Crystal  Symmetry  Case  Functional  Remark  Result  experiment
AuPd2Zn  P4/mmm  -  PET-OMAD-S (machine-learned potential)  -  formation energy per atom -0.4 eV per atom  -
chalcopyrite AgInSe2  I-42d  -4.5% uniaxial strain along [110], other dimensions held  DFT-r2SCAN  without LO-TO splitting  highest phonon wavenumber at q = 0 (without LO–TO splitting) 221 cm⁻¹  unstrained AgInSe2 (I-42d): highest zone-centre phonon 219 cm⁻¹ (single crystal, polarised far-infrared reflectivity at room temperature)
TiV3  Cmcm  -  DFT-PBEsol  without LO-TO splitting  highest phonon wavenumber at q = 0 (without LO–TO splitting) 268 cm⁻¹  -
CaCuAl  P-62m  -  DFT-PBEsol  -  bulk modulus 62 GPa  -
Sc3Rh2Pt  P4/mmm  -  DFT-PBEsol  doubtful  density of electronic states g(E) within roughly 0.2 eV on either side of the Fermi level 0.472 states/eV per atom  -
Al3AsSb2  I-4m2  -  DFT-r2SCAN  -  formation energy per atom -0.3 eV per atom  -
Ti2CuAg3  P-6m2  -  HISS  -  density of electronic states g(E) within roughly 0.4 eV on either side of the Fermi level 0.569 states/eV per atom; maximum zone-centre phonon frequency ω_max of the modelled cell 237.2 cm⁻¹; excess enthalpy over a mechanical mixture of P6/mmm TiCu2 and P6/mmm TiAg2 29.21 meV atom⁻¹  -
BeSO4  I-4  -  GW (G₀W₀@PBEsol)  -  calculated energy band gap 10.3 eV  -
Au2N2C2SO  Pm  -  optPBE-vdW  -  electron effective mass 0.83 m0  -
CoNi5  P-62m  -  DFT-PBEsol  -  density ρ 9.366 g/cm3; average nearest-neighbor distance ⟨d_NN⟩ 2.448 Å; a-axis length 4.247 Å; lattice parameter c 4.001 Å; average nearest-neighbor distance at the 12-coordinate Ni site 2.451 Å  -
RbLuO2  P63/mmc  -  PET-OMAD-S (machine-learned potential)  without LO-TO splitting  highest phonon wavenumber at q = 0 (without LO–TO splitting) 470 cm⁻¹  -
Ta3W2V  P4/mmm  -  PET-OMat-S (machine-learned potential)  -  lowest optical-branch frequency at the BZ center (negative for an imaginary mode) 62.62 cm⁻¹  -
Hg3ZnSe2Te2  R3m  -  Stillinger-Weber (force field)  -  bulk modulus 49 GPa  -
Mg4GeS5  I4  -  DFT-PBEsol  -  lowest optical-branch frequency at the BZ center (negative for an imaginary mode) 70.48 cm⁻¹; average high-frequency dielectric constant 9.049; zero-frequency electronic refractive index (directional average) 3.008  -
Cu2CdSnSe3S  Cm  -  DFT-HSE06  -  mean atomic volume 24 Å^3/atom  -
Cu2Hg2Ga2TeS5  P1  -  mTASK  doubtful  hole conductivity effective mass (directional harmonic mean) 0.755 m0  -
Cs2CaZn2Se3S  Cm  -  DFT-HSE06  -  density ρ 4.418 g/cm3; average nearest-neighbor distance ⟨d_NN⟩ 2.752 Å; a-axis length 15.95 Å; unit-cell edge length b 4.186 Å; lattice parameter c 8.386 Å; lattice angle β of the conventional cell 108.7 deg  -
SrZrGe2O7  C2  -  DFT-r2SCAN  -  formation energy per atom -2.7 eV per atom  -
Ga6N2P3As  P3m1  -  r2SCAN-L  -  density of electronic states g(E) within roughly 0.4 eV on either side of the Fermi level 0.055 states/eV per atom  -
In3GaAs4  P-4m2  -0.75% (110) biaxial strain  DFT-r2SCAN  -  strain component in the direction normal to (110) 0.773 %  -
NaAgAlF6  C2  -  SevenNet-l3i5 (machine-learned potential)  doubtful  mean atomic volume 14 Å^3/atom  -
NiCu2Al3  Cmmm  with the lattice vectors of PtCu2Al3  SCAN  -  density of electronic states g(E) within roughly 0.2 eV on either side of the Fermi level 0.250 states/eV per atom  -
BaPbF6  R-3  -  MGGAC  -  calculated energy band gap 4.5 eV  -
Fr2NaGaF6  Fm-3m  -  DFT-r2SCAN  -  mean atomic volume 17 Å^3/atom  -
CdMn2SnO6  R3  -  PBEsol+DMFT  -  maximum long-time d-shell magnetic moment in the paramagnetic phase 4.811 μB; maximum instantaneous local moment of a d shell 4.830 μB  -
zincblende SnC  -  -  DFT-PBEsol  -  mean atomic volume 16 Å^3/atom  -
Sc6NiRu2Ir3  C2/m  -  r2SCAN+rVV10  -  formation energy per atom -0.9 eV per atom  -
SrGe2Br3Cl3  Cm  -  SCAN+rVV10  doubtful: the cells may differ in a second way, such as a distortion that only some of them made, so their differences needn't come from the stated change  calculated energy band gap 2.7 eV  -
Mg2Y2CuAu3  I4mm  -  TM  -  formation energy per atom -0.5 eV per atom  -
BaLaZnNbO6  P1  -  DFT-PBEsol  -  bulk modulus 145 GPa  -
Mg2Cd4SeS3Te2  P1  -  DFT-PBEsol  -  mean atomic volume 28 Å^3/atom  -
As2O3  P31c  -  DFT (LDA)  -  calculated energy band gap 2.8 eV  As2O3 (monoclinic, P21/c): band gap 4.0 eV